Simulation summary

Calculations on CaZn3O4 in Fmm2 (I-42m order) with RPBE yield a calculated E_g of 1.74 eV.

With r2SCAN meta-GGA, we obtain for Au2GaGd2P in P-6m2 a calculated E_g of 0.00 eV.

Calculations on rhombohedral BaTiO3 in R3m (+1.5% uniaxial strain along [0001]) with DFT (PBEsol) (remark: doubtful) yield a direction-averaged hole mass m_h (harmonic mean) of 1.179 m_0.

Calculations on C2GeSi11 in R3m with PET-OMat-S (machine-learned potential) yield a formation energy from the elements of 0.25 eV per atom.

Calculations on AlBN2 in R3m with PBEsol+D3(BJ) yield an average high-frequency dielectric constant of 4.883, a directionally averaged long-wavelength refractive index of 2.210 and a birefringence (n_e − n_o) of -0.013.

With DFT-LDA, we obtain for cubic perovskite strontium titanate (started as Pm-3m) a lattice parameter along the a axis of 3.862 Å, a ρ_calc of 5.291 g/cc, a mean nearest-neighbour (NN) spacing of 2.091 Å and a minimum nearest-neighbour distance for Ti of 1.931 Å. Experimentally, it has a = 3.905 Å and a density of 5.1 g/cm³.

With DFT-LDA, we obtain for stannite Cu2GeHgS4 in I-42m (+2.25% biaxial strain in the (001) plane) an energy difference ΔE with respect to the unstrained lattice of 5.097 meV per atom and an average in-plane normal stress (+ tensile, − compressive) of 1.859 GPa.

With r2SCAN+rVV10, we obtain for Ge2Sb2SnTe6 in R3m a cell volume per atom of 30.7 Å3/atom.

With PBE+D3(BJ), we obtain for ZrSiTe in P4/nmm (+1% biaxial strain in the (100) plane, other dimensions held) (remark: without LO-TO splitting) a highest phonon wavenumber at q = 0 (without LO–TO splitting) of 336 1/cm.

Calculations on WMoP2Br2 in P-6m2 (at 0.5 GPa) with r2SCAN+rVV10 yield a D(E) averaged from about 0.2 eV below to about 0.2 eV above E_F of 0.994 states/eV per atom.

With DFT (PBE), we obtain for Au2FeNi in P4/mmm (on the lattice of FePt2Ni) a calculated E_g of 0.00 eV.

With PBE+U, we obtain for In2O9Ti3V in C2/m a largest atomic spin magnetic moment of 1.030 Bohr magnetons.

Calculations on Ba2TiNbTe6 in P-3m1 with SevenNet-0 (machine-learned potential) yield a cell volume per atom of 32.2 Å3/atom.

With WC, we obtain for NbSi5C3Ge3 in P3m1 (remark: doubtful: it includes the strain energy of another functional's geometry) a formation energy from the elements of 0.32 eV per atom.

With DFT (PBE), we obtain for manganese ditelluride in Pa-3 (+3% biaxial strain in the (110) plane) (remark: doubtful) an energy difference ΔE with respect to the unstrained lattice of 10.85 meV per atom.

Calculations on C2GeNb in P3m1 with WC (remark: doubtful: it includes the strain energy of another functional's geometry) yield a formation energy from the elements of 0.24 eV per atom.

With r2SCAN+rVV10, we obtain for wurtzite indium arsenide in P6_3mc a cell volume per atom of 28.2 Å3/atom. Experimentally, InAs (F-43m) has a volume of 27.79 Å³/atom (diffraction).

With DFT (PBEsol), we obtain for Al6AsP5 in P-4m2 (at 1 GPa) a cell volume per atom of 20.6 Å3/atom.

With DFT-LDA, we obtain for P2PbSi in R3m (remark: doubtful: the gap is so narrow that the bands may be inverted) a direction-averaged hole mass m_h (harmonic mean) of 0.401 m_0.

Calculations on α-lithium oxide (+1% biaxial strain in the (111) plane) with LAK yield an energy difference ΔE with respect to the unstrained lattice of 0.142 meV per atom and an average in-plane normal stress (+ tensile, − compressive) of 1.634 GPa.

Calculations on wurtz-stannite CdLi2S4Sn (+1.2% biaxial strain in the (001) plane) with rev-vdW-DF2 yield a direction-averaged hole mass m_h (harmonic mean) of 0.597 m_0.

Calculations on silver nitrate in R3c (+1% uniaxial strain along [0001]) with MACE-MPA-0+D3(BJ) (machine-learned potential) (remark: doubtful: it relaxed to a cell whose proportions differ from the given one's by over 8%) yield an energy difference ΔE with respect to the unstrained lattice of 0.118 meV per atom and an applied uniaxial stress (σ > 0 for tension) of 0.296 GPa.

Calculations on lead zirconate in P4mm (+2.4% biaxial strain in the (100) plane) with r2SCAN meta-GGA yield an energy difference ΔE with respect to the unstrained lattice of 11.21 meV per atom and an average in-plane normal stress (+ tensile, − compressive) of 4.723 GPa.

With DFT-LDA, we obtain for CdI6Pb2 in P3m1 a calculated lowest direct bandgap of 1.916 eV.

Calculations on Cd3SSeTe in P3m1 (+1.5% biaxial strain in the (0001) plane) with DFT (PBEsol) yield a cell volume per atom of 29.4 Å3/atom.

Calculations on NiSc in Pm-3m (+3% biaxial strain in the (001) plane, other dimensions held) with MS2 (remark: doubtful: the k-mesh, or the interpolation on it, may be too coarse) yield a D(E) averaged from about 0.2 eV below to about 0.2 eV above E_F of 0.690 states/eV per atom.

Calculations on Ti2N2O in Cmc21 (-1.5% uniaxial strain along [100]) with DFT (PBE) yield an energy difference ΔE with respect to the unstrained lattice of 1.299 meV per atom and an applied uniaxial stress (σ > 0 for tension) of -1.535 GPa.

Calculations on CaO2Zn in R-3m with MACE-MPA-0 (machine-learned potential) yield a cell volume per atom of 12.0 Å3/atom.

With DFT (PBEsol), we obtain for tetragonal tungsten trioxide in P4/nmm (-1.5% biaxial strain in the (001) plane) an energy difference ΔE with respect to the unstrained lattice of 9.515 meV per atom and an average in-plane normal stress (+ tensile, − compressive) of -6.954 GPa.

With HSE06@PBE, we obtain for a 2D sheet of Mo2SSe3 (+1.6% biaxial strain in its plane) (remark: doubtful) a conduction band minimum below the vacuum level of 4.04 eV.

Calculations on YInN2 in R-3m with DFT (PBE) yield a lowest zone-center optical phonon frequency (negative if imaginary) of 102.7 1/cm.

With DFT-LDA, we obtain for CoPd in R-3m a D(E) averaged from about 0.2 eV below to about 0.2 eV above E_F of 1.215 states/eV per atom, an average Fermi velocity of 3.278 10⁵ m/s, a spin polarization near E_F of -75.39 % and a largest atomic spin magnetic moment of 1.909 Bohr magnetons. Experimentally, CoPd (phase not stated) has an ordered moment of 2 μB (for Co, neutron diffraction).